DFT results

Within MACE-MPA-0 (machine-learned potential), NbVAg2O6 [Fm-3m] is found to have an atomic volume of 12.2 Å³ per atom.

Ti2ZrHfN4 [R3m] (+2% biaxial strain in the (0001) plane) was studied in PBE, where its atomic volume equals 11.0 Å³ per atom.

Within PBE, InBAl2N4 [P3m1] is found to have an atomic volume of 10.7 Å³ per atom.

Li [Fm-3m] was studied in PET-OMAD-S (machine-learned potential), where its atomic volume equals 20.2 Å³ per atom. In the lab, it shows a volume of 21.35 Å³/atom (diffraction).